compound	space group	system	functional	remark	result	measured
ordered Hf0.5Zr0.5C	R-3m	(10-10) surface, 5.7 Å thick layer	DFT-PBE	-	electronic density of states near the Fermi level (within about 0.2 eV) 0.662 states/eV per atom	-
Bi2O2Se	I4/mmm	(101) surface, 11.2 Å thick layer	PBE+D3(BJ)	doubtful: it includes the strain energy of another functional's geometry	surface energy 0.70 J m⁻²	-
Ba3Ti2NbO9	P-3m1	-	DFT-PBE	-	D_calc 6.121 g/cm3; ⟨dNN⟩ 2.190 Å; cell length a 5.752 Å; cell parameter along the c axis 7.049 Å; average distance between Ti and its 6 nearest neighbours 2.035 Å; average distance between Nb and its 6 nearest neighbours 2.033 Å	-
Ge2Se3S	P1	-	MACE-MPA-0 (machine-learned potential)	-	bulk modulus K 12 GPa	-
Ge2Sb2Te5	Cm	(010) surface, 12.0 Å film	DFT-PBEsol	-	IP 4.44 eV	-
AlCZr2 MAX phase	-	-	PET-MAD-S 1.6 (machine-learned potential)	-	volume 17.4 Å^3/atom	-
ordered Hf0.75Zr0.25GeSi	C222	-	DFT-PBE	-	electronic density of states near the Fermi level (within about 0.4 eV) 0.312 states/eV per atom	-
PdAl	-	(110) film, about 9 Å thick	DFT-PBE	-	electronic density of states near the Fermi level (within about 0.2 eV) 0.393 states/eV per atom	-
NbZrCN	P4/mmm	(110) surface, 4.5 Å film	DFT (LDA)	-	WF 3.16 eV	-
Ir3La	C2/m	neutral carbon interstitial, 36-atom simulation cell, Ir-rich chemical potentials	DFT (r2SCAN)	doubtful: it includes the strain energy of another functional's geometry	defect formation enthalpy ΔHf 2.08 eV	-
BN	Fmm2	neutral lithium interstitial, periodic cell with 24 atoms	rev-vdW-DF2	-	theoretical widest gap in the density of states around EF 3.150 eV; theoretical occupied-unoccupied gap 0.000 eV	undoped BN (phase not stated): band gap 6.0 eV (indirect)
KNaTe	F-43m	-	PET-MAD-S 1.6+D3(BJ) (machine-learned potential)	-	volume 37.9 Å^3/atom	KNaTe (Pnma): volume 33.78 Å³/atom (diffraction)
CoPRe	Pnma	(010) surface, 3.8 Å thick layer	PW91	-	WF 4.28 eV	-
CoIrSi2	P21	-	DFT (LDA)	doubtful: it includes the strain energy of another functional's geometry	enthalpy of formation -0.66 eV/atom	-
CoCuMoNi	I-4m2	(100) surface, 7.2 Å thick layer	AM05	-	WF 4.33 eV	-
ordered Cd0.5Zn0.5Te	P3m1	-	SevenNet-0 (machine-learned potential)	-	enthalpy of formation -0.47 eV/atom	-